DFT results

Crystal & Symmetry & Functional & Remark & Cell volume per atom [A^3/atom] & experiment \\
\hline
tetragonal protactinium diantimonide & P4/nmm & MACE-MPA-0 (machine-learned potential) & - & 27.3 & - \\
cubic ordered Cd0.75Zn0.25Te & P-43m & PBEsol & - & 32.5 & - \\
orthorhombic NiPdGe2 & Pmn21 & r2SCAN & - & 14.8 & - \\
orthorhombic Si2GeO6 & C222 & PBEsol & - & 14.6 & - \\
MgZnSSe & P3m1 & r2SCAN & - & 22.7 & - \\
Pb2ZrTiO6 & I4mm & PBEsol & - & 13.3 & - \\
CaPbTi2O6 & Pmm2 & BLYP & doubtful: it relaxed to a cell whose proportions differ from the given one's by over 8% & 14.2 & - \\
tetragonal ordered InSb0.25As0.5P0.25 & P-42m & GFN1-xTB (tight binding) & - & 29.2 & - \\
KH & Fm-3m & PET-OMat-S+D3(BJ) (machine-learned potential) & - & 21.8 & volume = 23.15 Å³/atom (diffraction) \\
AuTlSe2 & I-4m2 & PET-OMAD-S (machine-learned potential) & - & 24.3 & - \\
pyrite-type platinum diarsenide & - & PET-OMAD-S (machine-learned potential) & - & 17.9 & volume = 17.70 Å³/atom (diffraction) \\
zinc-blende aluminum arsenide & F-43m & r2SCAN & - & 22.9 & volume = 22.67 Å³/atom (diffraction) \\
PtAl7 & Fmmm & r2SCAN & - & 15.4 & - \\
trigonal Al3CuNi & P-3m1 & PBEsol & - & 14.0 & - \\
monoclinic SbNbCl8 & P2 & MACE-MPA-0+D3(BJ) (machine-learned potential) & - & 29.2 & - \\
body-centered cubic vanadium & - & r2SCAN & - & 13.3 & volume = 13.85 Å³/atom (300 K, diffraction) \\
ScInN2 & C2/m & PET-OMat-S (machine-learned potential) & - & 12.3 & - \\
rhombohedral PbSnSTe & R3m & PBE & - & 30.1 & - \\
rhombohedral SnCSi6 & R3m & SevenNet-l3i5 (machine-learned potential) & - & 19.2 & - \\
Hf4CN3 & Pm-3m & LDA & - & 11.4 & - \\
L12 Co3Ti & Pm-3m & PET-OMat-S (machine-learned potential) & - & 11.4 & volume = 11.80 Å³/atom (diffraction) \\
MnP-type palladium monosilicide & - & PET-OMat-S (machine-learned potential) & - & 15.1 & volume = 14.51 Å³/atom (diffraction) \\
tetragonal niobium nitride & I41md & RPBE & - & 11.1 & NbN (Fm-3m): volume = 10.50 Å³/atom (diffraction) \\
orthorhombic WGeSi & Cmcm & PBE & - & 14.6 & - \\
AlIn3As4 & P-43m & PBEsol & - & 26.8 & - \\
orthorhombic ordered Ge1.5Si1.5N4 & Imm2 & LDA & - & 9.0 & - \\
trigonal nickel metaphosphate & P-31m & PBEsol & not the ground state & 8.4 & - \\
tetragonal ordered Sn0.5Si0.5O2 & I41md & r2SCAN & - & 9.9 & - \\
orthorhombic ordered MgSe0.5Te0.5 & Pmn21 & rSCAN & - & 29.7 & - \\
monoclinic ordered PbSn2Se1.5Te1.5 & P2/m & SevenNet-0 (machine-learned potential) & - & 31.1 & - \\
orthorhombic Ga3As2N & Cmc21 & PET-OMat-S (machine-learned potential) & - & 18.8 & - \\
hexagonal Pb2AuCu3Zr3 & P-62m & optB88-vdW & - & 19.4 & - \\